ErZnSi in P63/mmc was studied in r2SCAN (remark: 4f moments left out), where its net magnetic moment μ equals 0.00 μB per atom.
Within r2SCAN, Lu3Nb2WO12 in P-1 is found to have a net magnetic moment μ of 0.00 μB per atom.
The (0001) surface of SrZr2CN2 in R-3m was studied in r2SCAN, where its surface energy σ equals 1.56 J/m^2.
The (100) surface of Ti3Ni20B6 in Fm-3m (no spin) was studied in r2SCAN, where its workfunction equals 4.54 eV.
Within r2SCAN+rVV10, CaMg2Mn2(CN2)5 in P-1 (remark: or more) is found to have a m_h* along the heaviest direction of 50 mₑ.
A neutral N monovacancy in ZrTa2N in P4/nmm (μ_N at the N-rich limit) was studied in r2SCAN, where its formation enthalpy equals 3.81 eV.
Within r2SCAN, NdZnAsO in P6_3mc is found to have a volume of 18.9 Å3/atom.
Within r2SCAN, Li2Al2TiSi3O12 in P1 is found to have a bulk elastic modulus of 130 GPa.
Within r2SCAN, Cs2Cu4TiMoTe4Se4 in C2 is found to have a ΔH_f of -0.70 eV per atom.
Ni2Pt2H in R-3m was studied in r2SCAN, where its volumetric mass density equals 15.41 g/cm^3, its energy above the lowest-energy combination of other phases equals 85 meV atom⁻¹, its cohesive energy (E_coh) equals 4.62 eV per atom and its DOS at the Fermi level equals 0.94 per eV per atom.
Cd3Al2Si3P8 in Pc was studied in r2SCAN+rVV10, where its volumetric mass density equals 3.59 g/cm^3, its energy above the lowest-energy combination of other phases equals 10 meV atom⁻¹ and its cohesive energy (E_coh) equals 3.78 eV per atom.
TeO2 in I41/a was studied in r2SCAN+rVV10, where its volumetric mass density equals 4.42 g/cm^3, its energy above the lowest-energy combination of other phases equals 135 meV atom⁻¹ and its cohesive energy (E_coh) equals 3.72 eV per atom. As measured, TeO2 (P41212) has a cohesive energy of 3.57 eV per atom (heats of formation). As measured, TeO2 (tetragonal 422, P41212) has a density of 5990 kg/m³.
Ca6Sc4Mg19 in F-43m was studied in r2SCAN, where its bulk elastic modulus equals 32 GPa.
Within r2SCAN, Na6CrO4(O2)2 in Pmn2_1 is found to have a ΔH_f of -1.57 eV per atom.
NaBeP in P63/mmc was studied in r2SCAN+rVV10, where its ΔH_f equals -0.58 eV per atom.
The (101) surface of Hf2MnIr in P4/mmm (spin-paired calculation) was studied in r2SCAN, where its surface energy σ equals 2.53 J/m^2.
Within revTPSS, Mg4Rh7As6 in Im-3m is found to have a volume of 15.4 Å3/atom. When it is measured, the volume is 15.43 Å³/atom (diffraction).
AgGa3Te5 in P2_13 was studied in r2SCAN+rVV10, where its volumetric mass density equals 5.71 g/cm^3, its energy above the lowest-energy combination of other phases equals 139 meV atom⁻¹ and its cohesive energy (E_coh) equals 2.96 eV per atom.
Within r2SCAN, Y2Hf2Pb2C3 in P-3m1 (spin-paired calculation) is found to have a volume of 18.5 Å3/atom.
NaSiTe2 in P2_1 was studied in r2SCAN+rVV10, where its volume equals 33.2 Å3/atom.
AlVO4 in P3121 was studied in r2SCAN+U, where its bulk elastic modulus equals 13 GPa.
Within r2SCAN, Zr2Si2SbTe in P4/nmm is found to have a volume of 20.7 Å3/atom.
Within r2SCAN+rVV10, MgIn10Se10S6 in R3m is found to have a volumetric mass density of 5.28 g/cm^3 and a cohesive energy (E_coh) of 3.47 eV per atom.
Ti4ON3 in R-3m was studied in r2SCAN, where its net magnetic moment μ equals 0.00 μB per atom.